Simulation summary

Compound & Symmetry & Case & Functional & Remark & Calculated E_g [eV] & measured \\
\hline
tetragonal InGaB2N4 & I-4 & - & mBJ & - & 3.61 & - \\
iridium & - & - & rev-vdW-DF2 & - & 0.00 & band gap = 0 eV (fcc, a metal, no gap) \\
C15 ZrZn2 & - & uniaxial strain ∥ [001]: -1% & PBEsol & - & 0.00 & unstrained ZrZn2 (cubic Laves, MgCu2 type, Fd-3m): band gap = 0 eV (a metal, no gap) \\
tetragonal TiRu2Ga & P4/mmm & same cell size and shape as TiRu2Al & PBEsol & - & 0.00 & - \\
zinc-blende ZnS & F-43m & - & HSE06@PBE & - & 3.42 & band gap = 3.6 eV (sphalerite, at Γ) \\
NaCl-type cesium iodide & - & - & HSE06@PBE & - & 4.93 & CsI (phase not stated): band gap = 6.2 eV (Tl-activated, approximate) \\
alpha-tin & Fd-3m & under biaxial strain of +3% in the (001) plane & rSCAN & - & 0.00 & unstrained Sn (α, Fd-3m): band gap = 0.0 eV (300 K) \\
magnesia & - & uniaxial strain ∥ [001]: -0.8% & PBE & - & 4.79 & unstrained MgO (Fm-3m): band gap = 7.8 eV (direct) \\
B3 beryllium selenide & - & - & GW (G0W0@PBE) & - & 3.82 & band gap = 4.2 eV \\
antifluorite lithium selenide & - & - & PBEsol & - & 2.82 & - \\
LT-TiPtGe & - & 12 GPa & GW (G0W0@PBEsol) & - & 1.34 & - \\
cubic LiMgAs & F-43m & 5 GPa & GW (G0W0@PBEsol) & - & 1.95 & - \\
orthorhombic SiGe & Pmma & (001) in-plane biaxial strain of -1.5%, no out-of-plane cell relaxation & GW (G0W0@PBE) & - & 0.72 & Si0.5Ge0.5 (alloy, amorphous): optical gap = 1.45 eV (film, hydrogenated a-Si,Ge:H, about 50 at.% Ge, glow discharge, Tauc plot) \\
BaAlSiH & P3m1 & - & PBE0@PBE & - & 1.69 & - \\
cubic lithium zinc phosphide & F-43m & uniaxially strained by -2.25% along [111], zero transverse strain & PBEsol & - & 1.02 & unstrained LiZnP (F-43m): band gap = 2.04 eV (optical measurement at room temperature) \\
zinc-blende BP & F-43m & +1.2% biaxial strain in the (001) plane & GW (G0W0@PBE) & - & 1.69 & unstrained BP (F-43m): band gap = 2.0 eV (298 K) \\
rock-salt BaTe & Fm-3m & - & PBEsol0 & - & 2.88 & - \\
table salt & - & 2 GPa & PBE & - & 5.29 & NaCl (Fm-3m) at ambient pressure: band gap = 8.97 eV \\
hexagonal SiSn & P-6m2 & (0001) in-plane biaxial strain of -2.4%, no out-of-plane cell relaxation & TPSS & doubtful: the gap is so narrow that the bands may be crossed or inverted & 0.13 & - \\
cubic Li2CuSb & F-43m & uniaxial strain ∥ [111]: -2% & GW (G0W0@PBE) & - & 0.63 & - \\
tetragonal HfTaC2 & P4/mmm & 1/1 superlattice & PBE & - & 0.00 & - \\
GaAl2PSb2 & P3m1 & - & HSE06@PBE & - & 0.72 & - \\
tetragonal Ti2Pt2GeSi & P-4m2 & +4.5% shear, axes [001] and [110] & r2SCAN0 & - & 2.34 & - \\
rock-salt BaS & Fm-3m & - & GW (G0W0@PBEsol) & - & 3.40 & band gap = 3.81 eV (NaCl type, single crystal, 2 K, indirect, X conduction band to Gamma valence band) \\
zinc-blende AlAs & F-43m & - & GW (G0W0@PBE) & - & 2.02 & band gap = 2.16 eV \\
HfSiC2 & P3m1 & +3% uniaxial strain along [1-100] & HSE06@PBE & doubtful: the step to a band edge, which was taken from another method's bands, may not hold here & 2.22 & - \\
InAl3As4 & P-43m & - & HSE06+D3(BJ) & - & 2.19 & - \\
antifluorite sodium selenide & Fm-3m & - & PBE0@PBE & - & 3.62 & - \\
rock salt calcium selenide & - & uniaxial strain ∥ [001]: +0.75% & HSE06 & - & 3.03 & unstrained CaSe (NaCl type, Fm-3m): band gap = 3.85 eV (single crystal, 2 K, indirect, X conduction band to Γ valence band) \\
hcp zinc & P6_3/mmc & 5 GPa & PBEsol & - & 0.00 & Zn (P63/mmc) at ambient pressure: band gap = 0 eV (a metal, no gap) \\
fluorite-type strontium chloride & - & - & PBE0@PBE & - & 7.46 & band gap = 7.5 eV (Cl K and L2) \\
fluorite-type PtSn2 & - & uniaxial strain ∥ [111]: +1.5% & LDA & - & 0.00 & - \\